First-principles data

Calculations on a neutral Zn vacancy (site 6 of 8) in Zn8SSe4Te3 in Pm (32-atom cell, from the pure elements) with r2SCAN+SOC (remark: doubtful: it includes the strain energy of another functional's geometry) yield a formation energy of 3.01 eV.
With r2SCAN+rVV10, we obtain for 1T-ZrS2 in P-3m1 a calculated band gap of 1.17 eV. In experiments on ZrS2 (P-3m1), the band gap is 1.78 eV (single crystal, optical absorption).
With r²SCAN, we obtain for ordered In0.375Ga0.625Se0.5S0.5 in Pm, monoclinic a calculated smallest direct gap of 1.358 eV.
With MACE-MPA-0 (machine-learned potential), we obtain for Pt2NiCu3 in I41/amd a formation energy of -0.09 eV per atom.
With r²SCAN, we obtain for Pd6MnSb in P4/mmm, tetragonal a lattice constant a of 3.981 Å, a lattice constant c of 7.864 Å, a density of 10.86 g/cm³, a mean distance to the nearest neighbour of 2.782 Å and a mean distance from Sb to its 12 nearest neighbours of 2.821 Å.
Calculations on a nanosheet of LiO2Cl in P4_2/ncm, tetragonal (3-layer) with r²SCAN yield an ionization potential of 4.94 eV.
With MACE-MPA-0 (machine-learned potential), we obtain for Te substituting for Se (site 1 of 4) in Zn3SSe2 in Cm (1 in 12) a substitution energy of 0.74 eV.
With GGA-PBEsol, we obtain for Ru2MnTa3 in P4/mmm, tetragonal a density of states within about 0.2 eV of the Fermi level of 0.835 states/eV per atom, a shear modulus (Hill average) of 92.77 GPa, a Young's modulus (Hill average) of 249.2 GPa, an elastic constant C11 of 439.6 GPa, an elastic constant C12 of 169.1 GPa and an elastic constant C13 of 202.3 GPa.